Computed values

Calculations on Fe2CoNi [F222] with HSE06 yield a V/N of 11.9 Å³/atom.
Calculations on F4LiY [No. 123] with PET-MAD-S 1.6 (machine-learned potential) yield a V/N of 12.1 Å³/atom. In experiments on F4LiY (I41/a), the volume is 11.93 Å³/atom (diffraction).
Calculations on AsMgRu [No. 189] with r²SCAN yield a V/N of 15.6 Å³/atom.
With LDA+U, we obtain for Ag2F6Ti [No. 162] (remark: doubtful: it relaxed to a cell whose proportions differ from the given one's by over 8%) a V/N of 13.4 Å³/atom.
Calculations on AlGaNb6 [No. 200] with SOGGA yield a V/N of 16.7 Å³/atom.
Calculations on Al2AsGaInP3 [No. 6] with PET-MAD-S 1.6 (machine-learned potential) yield a V/N of 22.3 Å³/atom.
Calculations on Cu [Fm-3m] with vdW-DF2 yield a V/N of 13.0 Å³/atom. Measurements on it find a volume of 11.81 Å³/atom (diffraction).
Calculations on Y3PBi2 [P-3m1] with LDA yield a V/N of 26.3 Å³/atom.
Calculations on PSSeZr2 [No. 10] with r2SCAN+D3(BJ) yield a V/N of 21.6 Å³/atom.
With r²SCAN, we obtain for CrF6Rb [No. 148] a V/N of 14.9 Å³/atom.
With BEEF-vdW, we obtain for SiTa2 [No. 129] a V/N of 16.7 Å³/atom.
With HSE06, we obtain for BaGeZn [No. 129] a V/N of 26.8 Å³/atom. When BaGeZn (P63/mmc) is measured, the volume is 27.68 Å³/atom (diffraction).
Calculations on AlBa2NbO6 [No. 225] (+1.2% uniaxial deformation along [111]) with PET-OMat-S+D3(BJ) (machine-learned potential) yield a V/N of 13.0 Å³/atom.
With HSE06, we obtain for Ba4SeTe3 [No. 47] a V/N of 41.9 Å³/atom.
With SOGGA, we obtain for Hg2Se3Zn [No. 156] (under an applied pressure of 4 GPa) a V/N of 24.8 Å³/atom.
With PET-OMAD-S (machine-learned potential), we obtain for Au3TaTe4 [No. 215] a V/N of 30.5 Å³/atom.
With r²SCAN, we obtain for Mo2TiSi3 [Amm2] a V/N of 14.2 Å³/atom.
Calculations on AsBa4Mg2Sb3 [No. 8] with PBEsol yield a V/N of 35.7 Å³/atom.
With r2SCAN+SOC, we obtain for TiMoCN [P-6] a V/N of 10.8 Å³/atom.
With r²SCAN, we obtain for CN3TiW3 [No. 99] a V/N of 10.2 Å³/atom.
With PET-MAD-S 1.6 (machine-learned potential), we obtain for O4RhTa [No. 109] a V/N of 11.2 Å³/atom.
Calculations on SnS2 [Ibam] with rVV10 yield a V/N of 29.2 Å³/atom.
Calculations on Y3GaO6 [Cmc21] with SevenNet-l3i5 (machine-learned potential) yield a V/N of 13.7 Å³/atom.
Calculations on AuC2N3 [Cmcm] with LDA (remark: doubtful: it relaxed to a cell whose proportions differ from the given one's by over 8%) yield a V/N of 12.7 Å³/atom.
Calculations on rutile O2Sn (+2.4% (110) biaxial strain) with PET-OMAD-S (machine-learned potential) yield a V/N of 12.7 Å³/atom. Experimentally, unstrained O2Sn (P42/mnm) has a volume of 11.92 Å³/atom (diffraction).
Calculations on Al2GaSb3 [No. 156] (under an applied pressure of 4 GPa) with SCAN+rVV10 yield a V/N of 27.3 Å³/atom.
Calculations on GaLa2Pt [No. 123] with PET-OMat-S (machine-learned potential) yield a V/N of 25.9 Å³/atom.
With MACE-MPA-0 (machine-learned potential), we obtain for Ba3In2O6 [I4/mmm] (+1% biaxial strain in the (110) plane) a V/N of 18.4 Å³/atom. When unstrained Ba3In2O6 (I4/mmm) is measured, the volume is 17.29 Å³/atom (diffraction).
Calculations on HfO8Si2Ti [No. 119] with LDA yield a V/N of 10.1 Å³/atom.
With PET-OMat-S (machine-learned potential), we obtain for Br6CdLi2Pb [No. 146] a V/N of 28.9 Å³/atom.
Calculations on CaO2 [No. 63] with MACE-MPA-0+D3(BJ) (machine-learned potential) yield a V/N of 14.2 Å³/atom.
Calculations on InGa3Sb2As2 [R3m] with HSEsol yield a V/N of 26.5 Å³/atom.